Tl3AlCl6 in No. 36 by HSE06 -> calculated electronic band gap 4.35 eV
KCaF3 in Pnma by HSE06 -> calculated electronic band gap 8.98 eV; vs expt.: band gap = 10.86 eV
stillwellite-type SrBPO5 by HSE06 -> calculated electronic band gap 7.43 eV
MgTe3O8 in No. 15 by HSE06 -> calculated electronic band gap 3.81 eV
ZrMo7 in No. 123 by PBEsol -> calculated electronic band gap 0.00 eV
ordered Cd0.8Zn0.2Te in No. 82 by HSE06 -> calculated electronic band gap 1.61 eV; vs expt.: Cd0.8Zn0.2Te (alloy, F-43m): optical gap = 1.57 eV (300 K, transmission cut-on energy, optical transmission)
Zn3Ti2O7 in No. 36 by DD-r2SCANH with spin-orbit coupling -> calculated electronic band gap 4.58 eV
AgTaWO6 in No. 46 by HSE06 -> calculated electronic band gap 3.83 eV
ordered CuGa0.5Al0.5SeS in No. 5 by r2SCAN -> calculated electronic band gap 1.34 eV
K2SnTe2 in No. 36 by an optimally tuned hybrid with spin-orbit coupling -> calculated electronic band gap 2.06 eV
AlTa2O6 in No. 136 by HSE06 -> calculated electronic band gap 1.48 eV
BaPdIn3 in Cmcm by r2SCAN+rVV10 -> calculated electronic band gap 0.00 eV
SrAg2GeTe4 in I222 by HSE06 -> calculated electronic band gap 0.00 eV
Tb2PbTe in No. 141 by HSE06 (remark: 4f levels left out) -> calculated electronic band gap 0.00 eV
BaCa2Sb2 in P-3m1 by HSE06 with spin-orbit coupling -> calculated electronic band gap 1.62 eV
S in No. 15 by HSE06+D3 -> calculated electronic band gap 2.86 eV; vs expt.: S (Fddd): band gap = 2.6 eV (300 K)
Cu2CdIn2Se5 in C2221 by HSE06 -> calculated electronic band gap 0.82 eV
spinel ZnCo2O4 by HSE06 -> calculated electronic band gap 4.02 eV; vs expt.: ZnCo2O4 (Fd-3m): optical gap = 2.26 eV (film, optical transmission)
arsenopyrite-type RuSbTe by HSE06 -> calculated electronic band gap 1.51 eV; vs expt.: band gap = 0.5 eV (thermal gap, from data above 500 K, resistivity vs temperature)
CaBeO2 in No. 122 by DD-RSH-CAM -> calculated electronic band gap 8.28 eV
CaZn2P2 in P-3m1 by an optimally tuned hybrid with spin-orbit coupling -> calculated electronic band gap 1.52 eV
open-framework Si (Si24) in Cmcm by an optimally tuned hybrid -> calculated electronic band gap 1.01 eV; vs expt.: band gap = 1.29 eV (powder, optical absorption edge)
CuCdGaS3 in No. 8 by HSE06 -> calculated electronic band gap 1.46 eV
cubic double perovskite Sr2AlTaO6 by HSE06 -> calculated electronic band gap 5.23 eV
TmTaO4 in P2/c by an optimally tuned hybrid (remark: 4f levels left out) -> calculated electronic band gap 6.40 eV
TlBiP2Se6 in P21/c by HSE06 -> calculated electronic band gap 1.91 eV
W17O47 in No. 10 by HSE06 -> calculated electronic band gap 0.00 eV
Zr2TiO6 in No. 136 by an optimally tuned hybrid with spin-orbit coupling -> calculated electronic band gap 4.58 eV
Mg3V2O8 in Cmce by HSE06 -> calculated electronic band gap 5.10 eV; vs expt.: optical gap = 3.85 eV (fundamental absorption boundary, optical absorption)
Zr4InN2 in No. 63 by r2SCAN -> calculated electronic band gap 0.00 eV
RbSr2BiO5 in No. 71 by HSE06 -> calculated electronic band gap 2.86 eV
Zr2Co6B in Fm-3m by r2SCAN -> calculated electronic band gap 0.00 eV